DFT results

[r²SCAN] PrAuAs2 (Cmce, no. 64) (remark: 4f moments left out): net spin moment = 0.00 μ_B/atom
[r2SCAN+rVV10] Li2SiTeO6 (C2, no. 5): net spin moment = 0.00 μ_B/atom
[r²SCAN] Ba2CuIrO6 (I4/mmm): net spin moment = 0.00 μ_B/atom
[HSE] γ-LiAlO2: calculated minimum vertical gap between the valence and conduction bands = 6.54 eV, mass per unit volume = 2.63 g/cm3, decomposition energy (negative if stable) = -81 meV per atom; vs experiment: density 2.55 g/cm³ (γ)
[r²SCAN] Pr2MgIrO6 (P21/c, no. 14): G = 65 GPa, modulus of elasticity = 173 GPa
[HSE] Tl3CdSbO5 (P-1, no. 2): calculated minimum vertical gap between the valence and conduction bands = 2.66 eV
[GGA-PBEsol] CaHf2TaN5 (Cm): formation enthalpy = -1.52 eV/atom
[r2SCAN+rVV10] TlAc2CuSe4 (Cmcm, no. 63): formation enthalpy = -1.55 eV/atom
[r²SCAN] IrSi3P3 (Cm, no. 8): formation enthalpy = -0.53 eV/atom
[r2SCAN+U] CrUO6 (Cccm, no. 66), no spin: formation enthalpy = -2.45 eV/atom
[r²SCAN] Nd2Si2O7 (C2/m, no. 12): atomic volume = 14.2 Å³ per atom; vs experiment: Nd2Si2O7 (P212121): volume 13.84 Å³/atom (diffraction)
[r²SCAN] Ti2Cu2In (I4/mmm, no. 139): site magnetic moment (max.) = 0.73 Bohr magnetons, magnetisation μ0M = 0.00 T, unsigned degree of spin polarisation at EF = 0.0 %, energy gain of the FM state over the most stable alternative spin configuration = -24 meV per magnetic atom
[GGA-PBE] Heusler Fe2MnAl (Fm-3m): site magnetic moment (max.) = 2.19 Bohr magnetons, magnetisation μ0M = 0.00 T, energy gain of the FM state over the most stable alternative spin configuration = -42 meV per magnetic atom; vs experiment: saturation moment per atom 0.395 μB (magnetization)
[r2SCAN+rVV10] Pt3BrCl5 (C2/m, no. 12): calculated band gap = 1.71 eV
[r2SCAN+rVV10] AgCuV2Se4 (I-4, no. 82): atomic volume = 23.1 Å³ per atom
[r2SCAN+U] FeSiO2(OH)2 (Pm): calculated band gap = 3.07 eV
[GGA-PBE] NpRh2Al2 (I4/mmm, no. 139): mass per unit volume = 9.21 g/cm3, decomposition energy (negative if stable) = 313 meV per atom, cohesive energy (E_coh) = 5.25 eV/atom, D(EF) = 1.57 per eV per atom
[r²SCAN] Mn5Co10Sn2Sb3 (C2/m, no. 12): calculated band gap = 0.00 eV
[rev-vdW-DF2] Lu4O4TeSe (P4/mmm, no. 123): formation enthalpy = -3.04 eV/atom
[r2SCAN+U] VF4 (P21/c, no. 14): maximum altermagnetic spin splitting = 0.03 eV, mean altermagnetic spin-splitting energy ⟨ΔE⟩ = 0.011 eV, energy of the lowest non-altermagnetic order relative to the lowest altermagnetic order = 0.0 meV per magnetic atom
[r²SCAN] Mg4Hg2CdF12 (P-31m, no. 162): mass per unit volume = 4.87 g/cm3, decomposition energy (negative if stable) = 42 meV per atom, cohesive energy (E_coh) = 4.08 eV/atom
[r2SCAN+U] NaNi3O6 (C2/m, no. 12): mass per unit volume = 4.27 g/cm3
[r²SCAN] LuOs2Si2 (I4/mmm): formation enthalpy = -0.74 eV/atom
[HSE] LiS (I4/mcm, no. 140): atomic volume = 20.6 Å³ per atom